First-principles data

PET-OMat-S (machine-learned potential) predicts that In3Al2P3As2 (space group R3m) (at 1 GPa) has a volume of 24.8 Å³ per atom. PBEsol gives ordered CaAl0.5Ga0.5SnH (space group P3m1) a volume of 19.7 Å³ per atom. r²SCAN predicts that Ti2Sn intermetallic (space group P63/mmc) has a volume of 18.1 Å³ per atom. In the lab, Ti2Sn (P63/mmc) shows a volume of 17.81 Å³/atom (diffraction). HSE06 predicts that ordered Cd0.375Zn0.625S0.75Te0.25 (space group P3m1) (biaxially strained by +1.6% in the (0001) plane) has a volume of 24.7 Å³ per atom. HSE06 predicts that Ta2Mo5Co intermetallic (space group Pmmm) has a volume of 15.6 Å³ per atom. r²SCAN predicts that LaAlF6 (lanthanum aluminum fluoride) (space group Fm-3m) (-2% strain applied along the [110] axis) has a volume of 17.7 Å³ per atom. PET-OMAD-S (machine-learned potential) predicts that Hf2TlC (space group P63/mmc) (+3% uniaxial strain along [0001]) has a volume of 17.7 Å³ per atom. r²SCAN gives Cs2HfF4I2 (space group I4/mmm) a volume of 33.7 Å³ per atom.